Simulation summary

Within r2SCAN meta-GGA, Mg₂NH (space group I4₁/amd) is found to have a volume of 10.7 Å³/atom.

SnAg (space group Cmcm) was studied in r2SCAN meta-GGA, where its volume equals 22.1 Å³/atom.

Within r2SCAN meta-GGA, Rh₄BaSi₄ (space group I4/m) is found to have a volume of 17.4 Å³/atom.

Pd₄TiHf₂As₄ (space group Pm) was studied in r2SCAN meta-GGA, where its volume equals 17.6 Å³/atom.

Within r2SCAN+rVV10, BiCe₃Te₂ (space group P3̄m1) is found to have a volume of 33.8 Å³/atom.

Within r2SCAN+rVV10, ThLiKTe₃ (space group P2₁/m) is found to have a volume of 35.6 Å³/atom.

C₁₂H₁₀N₂O₃ (space group P1̄) was studied in r2SCAN+rVV10, where its volume equals 9.4 Å³/atom.

Within r2SCAN meta-GGA, AuPt₂Mg₃ (space group P4/mmm) is found to have a volume of 16.1 Å³/atom.

Within r2SCAN+rVV10, VCo₂Te₃ (space group P2₁/m) is found to have a volume of 22.3 Å³/atom.

In₄Au₂Yb (space group P2₁/m) was studied in r2SCAN meta-GGA, where its volume equals 22.9 Å³/atom. Experimentally, it has a volume of 22.67 Å³/atom (293 K, diffraction).

Within r2SCAN+rVV10, Pb₂Fr₂O₃ (space group I2₁3) is found to have a volume of 27.3 Å³/atom.

CaGd2O4 (space group Pnma) was studied in r2SCAN meta-GGA, where its volume equals 14.2 Å³/atom.

Au₄Rb₆F (space group P4/mnc) was studied in r2SCAN meta-GGA, where its volume equals 35.5 Å³/atom.

Within r2SCAN meta-GGA, Cu₃Ta₃N (space group Fd3̄m) is found to have a volume of 13.2 Å³/atom.

Zn₂Fe₅B₂ (space group Cmce) was studied in r2SCAN meta-GGA, where its volume equals 10.7 Å³/atom.

Within r2SCAN+rVV10, C₁₆H₁₄N₂O₄ (space group P1̄) is found to have a volume of 9.1 Å³/atom. When C16H14N2O4 (P-1) is measured, the volume is 9.72 Å³/atom (173 K, diffraction).